According to HSE03, the (110) facet of tetragonal Co₅Mn (space group P4/mmm) (6.9 Å film) has a net spin moment of 2.2 μB/atom.

At the r²SCAN level, the (100) facet of monoclinic Co₈Pt₃ (space group C2/m) (7.8 Å film) shows a net spin moment of 1.6 μB/atom.

At the r²SCAN level, monoclinic MoO₈SrV₂ (space group C2/m) shows a net spin moment of 0.2 μB/atom.

At the PBEsol+SOC level, the (001) surface of MnGaSn (space group I4/mmm) (6.1 Å film) shows a net spin moment of 1.0 μB/atom.

According to HSE, orthorhombic ordered Co₂VSi₀.₅Ge₁.₅ (space group Amm2) (remark: doubtful: the cell isn't fully relaxed) has a net spin moment of 1.0 μB/atom.

At the GGA-PBEsol level, the (10-10) surface of ZrCrGe (space group P-62m) (11.7 Å film) shows a net spin moment of 0.6 μB/atom.

At the HSEsol level, a (100)-oriented slab of Co₄MnNi₄ (about 11 Å thick (on the ordered crystal's own axes)) shows a net spin moment of 1.6 μB/atom.

According to rev-vdW-DF2+SOC, the (100) facet of monoclinic Co₄Ni (space group C2/m) (3.5 Å film) has a net spin moment of 1.5 μB/atom.

According to HSEsol, the (110) facet of tetragonal Fe₄Rh₅Zn (space group P4/mmm) (8.4 Å film) has a net spin moment of 1.9 μB/atom.

According to GGA-PBEsol, the (100) facet of tetragonal CoRh₈ (space group I4/mmm) (8.0 Å film) (remark: not the ground state; doubtful) has a net spin moment of 0.2 μB/atom.

At the r²SCAN level, the (110) facet of monoclinic F₂Fe (space group C2/m) (12.0 Å film) (remark: not the ground state) shows a net spin moment of 1.3 μB/atom.

At the r²SCAN level, monoclinic Al₁₀Cu₂FeLa₂Mo (space group C2) (remark: doubtful) shows a net spin moment of 0.1 μB/atom.

According to WC, MnIr3 (space group Pm-3m) has a net spin moment of 0.5 μB/atom.

According to GGA-PBEsol, TbRu2P2 (space group I4/mmm) has a net spin moment of 1.2 μB/atom.

At the r²SCAN level, a (10-11) film of Cr2Pd2C (about 7 Å thick (on the ordered crystal's own axes)) shows a net spin moment of 1.0 μB/atom.

According to rVV10, rhombohedral FeO₆Pb₂Sn (space group R3) has a net spin moment of 0.2 μB/atom.

According to GGA-PBEsol, a (0001)-oriented slab of Ge₂Ti (about 11 Å thick, with V for the outermost Ti) has a net spin moment of 0.2 μB/atom.

Experimentally, CeSi (Pnma) has a saturation moment per atom of 0.875 μB (orthorhombic FeB-type, single crystal). According to GGA-PBEsol, CeSi (space group Pnma) has a net spin moment of 0.3 μB/atom.

At the GGA-PBEsol level, the (110) facet of cubic CrGaRuV (space group F4̄3m) (8.4 Å film) (remark: doubtful) shows a net spin moment of 0.5 μB/atom.

According to HSE, the (112̄0) facet of rhombohedral AlCoNiPt (space group R3m) (8.1 Å film) has a net spin moment of 0.7 μB/atom.

According to HSE, the (100) facet of tetragonal GaMnNiPd (space group I4̄m2) (3.8 Å film) has a net spin moment of 1.2 μB/atom.

According to SCAN, orthorhombic Al₆Co₂Ni₃Ru (space group Pmm2) has a net spin moment of 0.1 μB/atom.

According to HSE, the (110) facet of monoclinic CrFeSb₄ (space group P2/m) (11.1 Å film) has a net spin moment of 1.0 μB/atom.

According to GGA-PBEsol, the (100) facet of orthorhombic GeNi₅ (space group Cmmm) (7.1 Å film) has a net spin moment of 0.2 μB/atom.